Simulation summary

compound & space group & case & theory & result & experimental value \\
\hline
Ir1 Sb1 Se1 & Pmn2$_{1}$ & - & r²SCAN & net spin moment 0.0 μ_B/atom & - \\
B8 Dy1 Ni2 Pa1(112) surface & Pmc2$_{1}$ & ISPIN = 1 & r²SCAN & surface formation energy 2.2 J/m^2 & - \\
Cu9 Y2 Zn8 & R$\bar{3}$m & - & r²SCAN & net spin moment 0.0 μ_B/atom & - \\
calcium monoaluminate & P2$_{1}$/m & - & r²SCAN & ρ$_{calc}$ 3.64 g/cm^3; decomposition energy (negative if stable) -13 meV/atom; E$_{coh}$ per atom 6.27 eV/atom & CaAl2O4 (P21/c): density 2.981 g/cm³ (298 K) \\
Cr1 Ge1 O6 Ru1 & P4$_{2}$nm & - & r2SCANh & ΔE$_{f}$ -1.7 eV/atom & - \\
Cs2 Ga1 P1 & P$\bar{6}$2m & - & r²SCAN & ρ$_{calc}$ 3.58 g/cm^3; decomposition energy (negative if stable) 196 meV/atom; E$_{coh}$ per atom 2.18 eV/atom; DOS(E$_{F}$) 0.44 per eV per atom & - \\
Al2 Hf1 Pd5 & I4/mmm & - & r²SCAN & volume per atom 15 Å^3/atom & - \\
Sc6O5N & C2/m & - & r²SCAN & ΔE$_{f}$ -3.0 eV/atom & - \\
Ge1 Ni2 Sr1 & P6$_{3}$/mmc & - & GGA-PBEsol & ħω_p (minimum over directions) 1.79 eV; largest principal value of the plasma frequency tensor 6.37 eV; rms electron velocity at the Fermi level 5.89 10⁵ m/s; ρλ figure of merit 10.7 10⁻¹⁶ Ω m²; ρλ figure of merit along the optimum axis 7.5 10⁻¹⁶ Ω m²; resistivity–mean free path product along the least favorable axis 72.1 10⁻¹⁶ Ω m² & - \\
InN & Pm-3n & - & r²SCAN & bulk elastic modulus 112 GPa & InN (wurtzite, P63mc): bulk modulus 140 GPa (X-ray) \\
Ge2 Lu1 Sc1 & Pmmn & - & r²SCAN & volume per atom 20 Å^3/atom & - \\
scandium monogermanide & Cmcm & - & isotropic Eliashberg theory in r2SCAN & T$_{c}$ from the isotropic Eliashberg equations using r2SCAN with any SOC correction applied 0.0 K & - \\
yttrium monoarsenide(10$\bar{1}$1) surface & P$\bar{6}$m2 & - & r²SCAN & surface formation energy 1.1 J/m^2 & - \\
In1 Na1 Se2 & R$\bar{3}$m & - & r2SCAN+rVV10 & ρ$_{calc}$ 5.20 g/cm^3; decomposition energy (negative if stable) -62 meV/atom; E$_{coh}$ per atom 3.30 eV/atom & - \\
La6 O12 Te1 & R$\bar{3}$ & temperature: 900, bands: hse06, carriers: electrons, doping: 19 & perturbation theory (r2SCAN) & ion-clamped dielectric constant passed to AMSET 4.1 & - \\
Ca4 Ni1 O5(201) surface & C2/m & - & r²SCAN & surface formation energy 0.9 J/m^2 & - \\
La1 Pb2 Se5 Sn1 Tl1(11$\bar{2}$0) surface & R3m & - & r²SCAN & surface formation energy 0.5 J/m^2 & - \\
ordered Cs$_{0.5}$K$_{3.5}$Br(10$\bar{1}$7) surface & R$\bar{3}$m & - & r²SCAN & E$_{vac}$ − E$_{F}$ 2.1 eV & - \\
Al1 Ba4 Ga5 O12 Te1 & I$\bar{4}$ & - & HSE06 & calculated direct band gap 3.07 eV; calculated band-gap energy (incl. SOC) 2.86 eV & - \\
K2 Ni1 P2 & Cmcm & - & r²SCAN & volume per atom 24 Å^3/atom & volume 24.76 Å³/atom (diffraction) \\
RhPdBeAl5 & P-6m2 & spin-orbit: if heavy & phonons alone in r2SCAN, at 300 K & resistivity due to electron-phonon scattering at 300 K 12.49 μΩ·cm; electron λ$_{mfp}$ (300 K, r2SCAN, any SOC correction applied) 22.6 nm & - \\
In1 Ru5 Sc4(01$\bar{1}$8) surface & R$\bar{3}$m & - & r²SCAN & surface formation energy 1.9 J/m^2 & - \\
Cu7 Pt1 & Fm$\bar{3}$m & - & r²SCAN & ρ$_{calc}$ 11.04 g/cm^3; decomposition energy (negative if stable) -7 meV/atom; E$_{coh}$ per atom 4.21 eV/atom; DOS(E$_{F}$) 0.24 per eV per atom & - \\
tetragonal scheelite BiVO4 & I41/a & (001) surface & r2SCAN+rVV10 & surface formation energy 0.6 J/m^2 & - \\